{"compound": "CuHfNS", "space_group": "R-3m", "method": "r2SCAN", "atomic volume [A^3/atom]": 13.9}
{"compound": "Co₅Fe₂Ni₅", "space_group": "C2/m", "system": "(010) biaxial strain, ε = -1%", "method": "PBEsol", "atomic volume [A^3/atom]": 10.4}
{"compound": "N₂Ta₂Ti₃Zr₃", "space_group": "Fmmm", "method": "HSE06", "atomic volume [A^3/atom]": 16.1}
{"compound": "O₄TiW", "space_group": "C2/m", "method": "SevenNet-0 (machine-learned potential)", "atomic volume [A^3/atom]": 13.6}
{"compound": "AsTe₂", "space_group": "C2/m", "method": "PET-OMat-S (machine-learned potential)", "atomic volume [A^3/atom]": 30.1}
{"compound": "O₆PdSb₂Sr", "space_group": "R3", "method": "r2SCAN", "remark": "doubtful: two programs disagree under PBEsol", "atomic volume [A^3/atom]": 15.2}
{"compound": "anticotunnite Li₂O", "system": "P = 4 GPa", "method": "rigid-ion Morse (force field)", "atomic volume [A^3/atom]": 7.5, "lab value": "Li2O (Fm-3m) at ambient pressure: volume 8.26 Å³/atom (diffraction)"}
{"compound": "Pb₃SeTe₂", "space_group": "Cmmm", "system": "P = 4 GPa", "method": "PET-OMat-S (machine-learned potential)", "atomic volume [A^3/atom]": 28.1}
{"compound": "AgAl₃Co₃", "space_group": "I4mm", "method": "PET-OMat-S (machine-learned potential)", "atomic volume [A^3/atom]": 13.7}
{"compound": "BaSrAg2Au2Sn2Se8", "space_group": "P2", "system": "+1% biaxial strain in the (001) plane", "method": "PBEsol", "atomic volume [A^3/atom]": 27.1}
{"compound": "NbTi₃", "space_group": "Pmmn", "method": "PBEsol", "atomic volume [A^3/atom]": 16.8}
{"compound": "Co₇W", "space_group": "Fm-3m", "system": "(001) biaxial strain, ε = +2%", "method": "LDA", "atomic volume [A^3/atom]": 10.7}
{"compound": "CrRuTe", "space_group": "Cmcm", "system": "at 4 GPa", "method": "vdW-DF3-opt1", "atomic volume [A^3/atom]": 18.4}
{"compound": "ordered Ba₀.₈Ca₀.₂Te", "space_group": "R-3m", "method": "PBEsol", "atomic volume [A^3/atom]": 39.6}
{"compound": "Si₃Ti₂Zr₂", "space_group": "C2/m", "method": "PBEsol", "atomic volume [A^3/atom]": 16.6}
{"compound": "PtY₂Zn", "space_group": "P4/mmm", "method": "AM05", "atomic volume [A^3/atom]": 21.2}
{"compound": "TaN", "space_group": "P-62m", "system": "+1% uniaxial strain along [1-100]", "method": "MACE-MPA-0 (machine-learned potential)", "atomic volume [A^3/atom]": 11.2, "lab value": "unstrained TaN (P-62m): volume 11.34 Å³/atom (diffraction)"}
{"compound": "Cs₄IrS₄", "space_group": "C2/m", "method": "HISS", "remark": "not the ground state", "atomic volume [A^3/atom]": 35.9}
{"compound": "B₂BaO₄", "space_group": "R3c", "system": "+1% strain applied along the [0001] axis", "method": "PBEsol", "atomic volume [A^3/atom]": 13.7, "lab value": "unstrained B2BaO4 (R3c): volume 13.85 Å³/atom (173 K, diffraction)"}
{"compound": "Ag₂Co₅Ir", "space_group": "Amm2", "system": "+0.5% strain applied along the [001] axis", "method": "PBEsol", "atomic volume [A^3/atom]": 12.7}
{"compound": "RuBi2", "space_group": "Fm-3m", "method": "PBEsol", "atomic volume [A^3/atom]": 23.9}
{"compound": "CrF₆V", "space_group": "R-3", "method": "PBEsol+U", "atomic volume [A^3/atom]": 11.8}
{"compound": "Fe2Mn2Pd3", "space_group": "R3m", "method": "MACE-MPA-0 (machine-learned potential)", "remark": "not the ground state", "atomic volume [A^3/atom]": 14.0}
{"compound": "Bi₂N₂OSTh₄", "space_group": "C222", "system": "(100) biaxial strain, ε = +0.5%", "method": "HSE06", "atomic volume [A^3/atom]": 23.4}